Calculated properties

| crystal | space group | theory | atomic volume [Å^3/atom] | experiment |
|---|---|---|---|---|
| monoclinic osmium(IV) oxide | P2_1/c | GGA-PBEsol | 10.4 | OsO2 (P42/mnm): volume 10.75 Å³/atom (diffraction) |
| KInTe2 | I4/mcm | r²SCAN | 35.2 | volume 33.78 Å³/atom (296 K, diffraction) |